Computed values

Br<sub>2</sub>Si (space group Pnma) was studied in r²SCAN+rVV10, where its cell volume per atom equals 31 Å³/atom. As measured, Br2Si (C2/c) has a volume of 34.42 Å³/atom (250 K, diffraction). rhombohedral perovskite Br<sub>3</sub>CsGe was studied in r²SCAN+rVV10, where its cell volume per atom equals 35 Å³/atom. F<sub>4</sub>Li<sub>7</sub>O<sub>4</sub>Ta (space group I4/mmm) was studied in r2SCAN, where its cell volume per atom equals 8 Å³/atom. Within r2SCAN, BaCu2 (space group P-3m1) is found to have a cell volume per atom of 32 Å³/atom. Within r2SCAN, Li3Pd2H5 (space group Immm) is found to have a cell volume per atom of 9 Å³/atom. Within r²SCAN+rVV10, BrLi<sub>3</sub>S<sub>3</sub>Ti (space group Pmm2) is found to have a cell volume per atom of 17 Å³/atom. Within HSE06, double perovskite O<sub>6</sub>Pb<sub>2</sub>SbSc is found to have a cell volume per atom of 13 Å³/atom. Within r²SCAN+rVV10, In<sub>3</sub>Li<sub>2</sub>P<sub>5</sub>Zn<sub>2</sub> (space group I-4m2) is found to have a cell volume per atom of 20 Å³/atom. Within PBE, B<sub>2</sub>CPt<sub>2</sub>Y (space group I4/mmm) is found to have a cell volume per atom of 13 Å³/atom. Li2MgSi (space group R-3m) was studied in r2SCAN, where its cell volume per atom equals 16 Å³/atom. Within r2SCAN, Zr3W2NiSi3 (space group Amm2) is found to have a cell volume per atom of 16 Å³/atom. Nb6RhIn (space group Pm-3) was studied in r2SCAN, where its cell volume per atom equals 18 Å³/atom.